Simulation summary

[r2SCAN] Ta4HfBa3O15 (P4/mbm): volume = 14.0 Å³ per atom
[r²SCANh] Sn7FeBa24O40 (C2): volume = 18.9 Å³ per atom
[HSE06] ZrAg2TeO6 (R-3): volume = 12.3 Å³ per atom
[MS2] SnAg5Mg2 (Pbam): volume = 18.1 Å³ per atom
[r2SCAN] BeAg2SiTe4 (I-4): volume = 28.1 Å³ per atom
[PBEsol] TiGe (Pnma): volume = 15.6 Å³ per atom
[r2SCAN] NiAg3O6 (P2/m): volume = 11.2 Å³ per atom
[r²SCANh] SnO(SO4) (C2/c): volume = 13.1 Å³ per atom
[r2SCAN] GaInAg2Te2Se2 (C2): volume = 29.3 Å³ per atom
[r²SCAN+rVV10] Hg3Rb2Br8 (Cm): volume = 35.1 Å³ per atom
[r2SCAN] CsCl-type YSb, non-spin-polarized: volume = 27.5 Å³ per atom [experiment: YSb (Fm-3m): volume 29.28 Å³/atom (diffraction)]
[r2SCAN] Pt2Ni13 (P-1): volume = 11.7 Å³ per atom
[r2SCAN] Nb8AlPr7O32 (C2): volume = 13.3 Å³ per atom
[r2SCAN] Ga9Pt2Y3 (Immm): volume = 18.3 Å³ per atom
[r2SCAN] YPS (Pnma): volume = 20.0 Å³ per atom
[r2SCAN] BaPt3Ga2 (P6/mmm): volume = 19.1 Å³ per atom
[r2SCAN] Ga2BaO3S (Imm2): volume = 17.5 Å³ per atom
[r2SCAN] BiScO3 (R3c): volume = 13.8 Å³ per atom [experiment: BiScO3 (C2): volume 13.73 Å³/atom (diffraction)]
[r2SCAN] ZnCu4Ni4 (I4/mmm): volume = 11.1 Å³ per atom
[r²SCAN+rVV10] CuMg2GaSe4 (I-42m): volume = 23.7 Å³ per atom
[r²SCAN+rVV10] GdS2H (R-3m): volume = 20.8 Å³ per atom
[r2SCAN] Co3MnB4 (P21/m): volume = 7.8 Å³ per atom
[HSE06] Lu2O4 (C2/m): volume = 12.2 Å³ per atom
[r²SCAN+rVV10] AlNa3P2 (Ibam): volume = 21.9 Å³ per atom [experiment: volume 22.63 Å³/atom (diffraction)]
[r²SCANh] Cd4Te3Se (Pmm2): volume = 33.4 Å³ per atom
[r²SCAN+rVV10] SnGa2MgN4 (I-42m): volume = 12.5 Å³ per atom
[r2SCAN] TaBiO4 (Pnna): volume = 13.9 Å³ per atom [experiment: volume 13.72 Å³/atom (diffraction)]
[r2SCAN] Ta3TiN4 (Pm-3m): volume = 10.4 Å³ per atom
[r²SCAN+rVV10] SiAsN3 (P21): volume = 12.2 Å³ per atom
[HSE06+D3] In2ZnGeN4 (I-42m): volume = 13.0 Å³ per atom
[r2SCAN] K4TeO5 (I4): volume = 17.8 Å³ per atom
[r2SCAN] Ba2MgCu2 (R-3m): volume = 34.4 Å³ per atom